Computed values

crystal; symmetry; case; theory; result; experiment
SrGeP2; I-42d; -; DFT (LDA); conduction-band effective mass 0.38 m₀; -
ordered In₀.₂₅Al₀.₇₅Sb; Pmm2, orthorhombic; uniaxial [100] strain of +1.6%, laterally clamped; PBEsol+D3; "strain energy 2.402 meV per atom; tension-positive uniaxial stress 1.502 GPa"; -
stibnite antimony trisulfide; -; +1.5% isotropic strain within the (001) plane; rVV10; calculated band gap 1.1 eV; unstrained Sb2S3 (Pnma): band gap = 1.78 eV (direct)
chalcopyrite copper indium sulfide; I-42d, tetragonal; -3% isotropic strain within the (001) plane; DFT-PBEsol; V/N 20 Å³ per atom; unstrained CuInS2 (I-42d): volume = 21.20 Å³/atom (diffraction)
Ta₂W₄Mo; R-3m, rhombohedral; -; hybrid DFT (HSE06); V/N 16 Å³ per atom; -
TaRh₂Cu; Fm-3m, cubic; -; hybrid DFT (HSE06); E_form -0.6 eV atom⁻¹; -
MoNi4; I4/m; -; DFT-PBEsol; D(E) averaged from about 0.2 eV below to about 0.2 eV above E_F 1.030 states/eV per atom; -
Ta₈MnMo; P-1, triclinic; -; LAK; D(E) averaged from about 0.4 eV below to about 0.4 eV above E_F 0.815 states/eV per atom; -
WTa₃; Immm, orthorhombic; -; DFT (r2SCAN); "D(E) averaged from about 0.4 eV below to about 0.4 eV above E_F 1.030 states/eV per atom; highest Γ-point phonon frequency of the simulation cell 183.1 cm^-1"; -
AgIrS2; R-3m; -; hybrid DFT (HSE06); calculated lowest direct band-gap energy E_dir 2.157 eV; -
cubic zinc telluride; -; uniaxial [111] strain of +1.5%, laterally clamped; CAM-B3LYP; calculated band gap 4.6 eV; unstrained ZnTe (zinc blende, F-43m): band gap = 2.25 eV
CdPbF6; R-3; -; QSGW; calculated lowest direct band-gap energy E_dir 7.394 eV; -
MgSc₂Ta; Cmmm, orthorhombic; -; DFT-PBEsol; "D(E) averaged from about 0.2 eV below to about 0.2 eV above E_F 1.155 states/eV per atom; ⟨v_F⟩ 2.488 10⁵ m/s; Drude ħω_p (rms average over x, y and z) 3.728 eV; direction-averaged ρλ 12.04 10⁻¹⁶ Ω m²"; -
MgY₃N; Pm-3m, cubic; -; DFT-PBEsol; "polycrystalline P-wave velocity 5.668 km/s; transverse acoustic velocity v_T in polycrystalline form 3.357 km/s; θ_D from the mean sound velocity 392.5 K"; -
LaNiGe; I4₁md, tetragonal; -; DFT-PBEsol; E_form -0.7 eV atom⁻¹; -
ordered AlSe₀.₇₅S₀.₂₅; Cm, monoclinic; -; DFT (LDA); E_form -0.7 eV atom⁻¹; -